Simulation summary

1. terbium telluride TbTe2 [P4/nmm], (001) biaxial strain, ε_∥ = +2.25%, ε_⊥ = 0: PBEsol magnetic moment per atom 1.95 μ_B/atom
2. cadmium chloride CdCl2, nanosheet, in-plane ε_xx = ε_yy = +1.6%: LDA ΔE vs. the undeformed cell 1.777 meV atom⁻¹, avg. in-plane σ_2D (tension > 0) 0.680 N/m
3. rock-salt TiN, uniaxial ε_[110] = +1.5%, ε_⊥ = 0: GFN1-xTB (tight binding) (remark: without LO-TO splitting) highest optical phonon frequency at Γ 287 cm^-1
4. Ga2CS [R3m]: PBE effective mass of electrons 0.33 m₀
5. KTlH4N2 [Pm]: LDA (remark: without LO-TO splitting) highest optical phonon frequency at Γ 3384 cm^-1
6. Ca2NF [P-3m1]: SevenNet-0+D3(BJ) (machine-learned potential) cell volume per atom 15.5 Å3/atom
7. NbNi9Al2 [P4/mmm]: PBEsol (remark: doubtful) DOS near E_F (about ±0.4 eV) 0.499 states/eV per atom
8. HfSi5C6 [P3m1]: GFN1-xTB (tight binding) (remark: doubtful: the cell is unstable against strain in DFT) elastic modulus C44 2.73 GPa, Hill-averaged Poisson ratio 0.392
9. monoclinic Na2CO3, (100) biaxial strain, ε = +1.2%: HSE06@PBE theoretical direct band gap 5.634 eV
10. manganese iron germanide MnFeGe2 [P6/mmm]: LDA DOS near E_F (about ±0.4 eV) 0.937 states/eV per atom, spin polarization near E_F -12.33 %, maximum site-projected spin moment 1.358 Bohr magnetons
11. ordered Si0.5Sn0.25Ge0.25 [P31m], (0001) biaxial strain, ε = -2%: GFN1-xTB (tight binding) cell volume per atom 24.2 Å3/atom
12. ZrSiCSn [P3m1]: PET-MAD-S 1.6 (machine-learned potential) enthalpy of formation 0.30 eV atom⁻¹
13. In [Im-3m]: AM05 DOS near E_F (about ±0.2 eV) 0.469 states/eV per atom, avg. Fermi velocity v_F 14.97 10⁵ m/s, elastic modulus C11 41.38 GPa, elastic modulus C12 44.05 GPa, elastic modulus C44 11.77 GPa
14. tin germanide SnGe5 [Imm2], (100) biaxial strain, ε = +2.4%: MACE-MPA-0 (machine-learned potential) ΔE vs. the undeformed cell 10.34 meV atom⁻¹, average in-plane stress (tensile positive) 2.630 GPa
15. tungsten molybdenum sulfide W2MoS9 [Cmmm]: r²SCAN enthalpy of formation -0.08 eV atom⁻¹
16. NbAl intermetallic [I41/amd]: PBE resistivity–mean free path product in the basal plane 18.27 10⁻¹⁶ Ω m², ρ_0λ along c 8.617 10⁻¹⁶ Ω m²
17. rhombohedral V2O3, ferromagnetic: PBE+U (remark: doubtful: it relaxed to a cell whose proportions differ from the given one's by over 8%) magnetic moment per atom 0.80 μ_B/atom
18. ZrO2 [Pca21], -1% biaxial strain in the (001) plane: CHGNet 0.3.0 (machine-learned potential) cell volume per atom 11.7 Å3/atom [experiment: unstrained ZrO2 (Pca21): volume = 11.28 Å³/atom (diffraction)]
19. ordered AlP0.25Sb0.75 [Pmm2], (001) biaxial strain, ε_∥ = +2%, ε_⊥ = 0: PET-OMat-S (machine-learned potential) (remark: without LO-TO splitting) highest optical phonon frequency at Γ 366 cm^-1
20. Pb2HfTiO6 [P4mm], -1% biaxial strain in the (001) plane: PBE (remark: doubtful) effective mass of electrons 1.06 m₀
21. chromium iodide CrI2 [P21], (010) biaxial strain, ε = +3%: PET-OMat-S+D3(BJ) (machine-learned potential) ΔE vs. the undeformed cell 9.708 meV atom⁻¹, average in-plane stress (tensile positive) 1.567 GPa
22. yttrium scandium gallium nitride Y2Sc2GaN5 [R3m]: PBEsol effective mass of electrons 0.27 m₀
23. CsHClF [Ima2], (010) biaxial strain, ε = -0.5%: PBEsol cell volume per atom 23.9 Å3/atom
24. HfZrSn2Se8, sheet, +1.2% uniaxial strain in its plane, at right angles to a shortest lattice vector: PBEsol frequency of the lowest Γ-point optical mode (negative values denote imaginary frequencies) 20.91 cm^-1
25. ordered In0.375Sc0.625N [P3m1]: PET-OMAD-S+D3(BJ) (machine-learned potential) (remark: without LO-TO splitting) highest optical phonon frequency at Γ 622 cm^-1
26. zirconium niobium ruthenium silicide ZrNbRu2Si2 [Pm], (010) biaxial strain, ε_∥ = +2%, ε_⊥ = 0: PBEsol DOS near E_F (about ±0.4 eV) 0.677 states/eV per atom, ΔE vs. the undeformed cell 17.52 meV atom⁻¹, average in-plane stress (tensile positive) 9.061 GPa
27. gadolinium gallium oxide GdGaO3 [R-3c]: PBE enthalpy of formation -2.62 eV atom⁻¹
28. Pb7S6Se [C2/m], +1% uniaxial strain along [001]: mBJ (remark: doubtful) effective mass of electrons 0.22 m₀
29. MnFePtNi [Pmmm], +3% uniaxial strain along [001], other dimensions held: PBEsol (remark: doubtful) ΔE vs. the undeformed cell 10.43 meV atom⁻¹
30. ordered In0.5Ga0.5N [P-4m2]: LDA cell volume per atom 13.2 Å3/atom
31. InBAs2 [P-4m2], +3% biaxial strain in the (001) plane: r²SCAN (remark: without LO-TO splitting) highest optical phonon frequency at Γ 563 cm^-1
32. Al2Cu intermetallic [Immm]: PBE DOS near E_F (about ±0.2 eV) 0.356 states/eV per atom